Calculated properties

1. HfSnS₂Se₂ in P3m1, #156: LDA volume 23.0 Å³/atom
2. LiAgF2 in R-3m, -2% uniaxial strain along [1-100]: PBE mean transverse strain 0.461 %
3. WRh3 in P63/mmc: SevenNet-l3i5 (machine-learned potential) volume 14.5 Å³/atom [experiment: volume = 14.00 Å³/atom (diffraction)]
4. Sn₂SiC₃ in Cm, #8: PW91 density of states within about 0.2 eV of the Fermi level 0.234 states/eV per atom
5. LaTaO₄ (lanthanum orthotantalate) in P2₁, #4: LDA computed smallest direct gap 2.481 eV
6. ordered Ge₀.₆₂₅Si₀.₃₇₅ in P3m1, #156, uniaxial strain ∥ [11̄00]: +3.6%: Tersoff (force field) volume 22.1 Å³/atom
7. ZnSiO₃ (zinc metasilicate) in Imm2, #44: PBEsol electron effective mass 0.33 m_e
8. WAsBr, two-dimensional crystal, isotropic in-plane strain of +0.5%: r2SCAN work function 4.48 eV
9. PtSn₄ in Ccce, #68, +2% (001) biaxial strain: PBEsol lattice constant a 6.554 Å, lattice constant b 11.59 Å, lattice constant c 6.325 Å, density 9.261 g/cm³, mean distance to the nearest neighbour 2.795 Å, shortest distance from Sn to its first shell of neighbours 2.795 Å [experiment: PtSn4 (orthorhombic PtSn4, Ccce): a = 6.418, b = 11.366, c = 6.384 Å (Ccce setting, diffraction refinement, on the paper's own axes)]
10. MnP-type nickel monogermanide, shear strain of +3.38% between the [001] and [010] directions: PBE energy relative to the unstrained cell 3.608 meV/atom, shear stress 2.408 GPa
11. CsBa in C2/m, #12: PBEsol volume 76.6 Å³/atom
12. BiAlSb₂Te₆ in R3m, #160, (0001) plane strained biaxially by +2.4%, remaining dimensions unchanged: rev-vdW-DF2 energy relative to the unstrained cell 9.599 meV/atom, mean in-plane stress, positive in tension 1.930 GPa
13. RuCoNiSi₆ in P3m1, #156: optB86b-vdW computed band gap 0.00 eV
14. TaNbP2 in Imm2: PBE formation energy -1.00 eV/atom
15. CrB (chromium monoboride) in Cmcm, #63: r2SCAN+rVV10 volume 8.2 Å³/atom [experiment: volume = 8.50 Å³/atom (diffraction)]
16. Ag₂LiCl₂Br in P3m1, #156: GW (G0W0@PBE) computed smallest direct gap 3.360 eV